First-principles data

[PET-OMat-S (machine-learned potential)] CoNiAl2 (space group P4/mmm), +3% biaxial strain in the (001) plane, other dimensions held: strain-induced change in total energy = 20.49 meV atom⁻¹, average of the two in-plane principal stresses (tension taken as positive) = 8.589 GPa
[r2SCAN meta-GGA] Bi5Sb3 (space group R3m), +0.8% uniaxial strain along [11-20]: strain-induced change in total energy = 0.294 meV atom⁻¹, σ (uniaxial, tension positive) = 0.432 GPa
[HSE06 hybrid DFT] stannite Cu₂HgSnSe₄ (space group I-42m): calculated VBM–CBM gap = 0.28 eV; vs expt.: band gap = 0.17 eV (stannite, 300 K, direct)
[DFT (PBEsol)] CSi7 (space group Amm2), -0.5% uniaxial strain along [010]: density of electronic states g(E) within roughly 0.2 eV on either side of the Fermi level = 0.108 states/eV per atom, strain-induced change in total energy = 0.237 meV atom⁻¹, σ (uniaxial, tension positive) = -0.893 GPa
[DFT (PBEsol)] Al₂PAs (space group R-3m): lowest q = 0 optical phonon frequency ν_opt (minus sign if imaginary) = 141.1 cm^-1
[r2SCAN meta-GGA] Mg2TiFe3O8 (space group C2/c): maximum local spin moment = 4.110 μB
[GFN1-xTB (tight binding)] nevskite (BiSe) (space group P-3m1), -1.5% biaxial strain in the (0001) plane: strain-induced change in total energy = 2.777 meV atom⁻¹, average of the two in-plane principal stresses (tension taken as positive) = -1.101 GPa
[DFT (PBEsol)] NiSi₂ (space group I4/mcm): cell volume per atom = 12.2 Å³ per atom; vs expt.: NiSi2 (Fm-3m): volume = 13.17 Å³/atom (diffraction)
[DFT-LDA] IrCuAl (space group F-43m): density of electronic states g(E) within roughly 0.2 eV on either side of the Fermi level = 0.445 states/eV per atom, average Fermi velocity = 4.965 10⁵ m/s
[DFT (PBEsol)] PtCd₂ (space group Fm-3m) (remark: doubtful): mass density = 11.08 g/cm3
[SCAN] TiSnS2Se2 (space group C2/m), +3% uniaxial strain along [010]: density of electronic states g(E) within roughly 0.2 eV on either side of the Fermi level = 0.208 states/eV per atom
[r2SCAN meta-GGA] NbVCSi (space group R3m): mass density = 5.938 g/cm3, mean nearest-neighbor separation = 2.218 Å, lattice constant a = 3.025 Å, cell length c = 19.47 Å, mean distance between the niobium site and the 3 closest atoms = 2.180 Å
[DFT-LDA] LaNi₂Ge₂ (space group I4/mmm), +1% uniaxial strain along [001]: cell volume per atom = 16.6 Å³ per atom
[DFT (PBEsol)] TiPdGe₂ (space group Pmn2₁): cell volume per atom = 15.6 Å³ per atom
[DFT (PBEsol)] Mg₃Zn₃S₄Se₂ (space group Cm), on the lattice of Mg3Cd3S4Se2: mean nearest-neighbor separation = 2.471 Å, mean distance between the zinc site and the 6 closest atoms = 2.717 Å
[PW91] MgZn₅S₅Te (space group P3m1) (remark: doubtful: it includes the strain energy of another functional's geometry): formation enthalpy = -0.79 eV per atom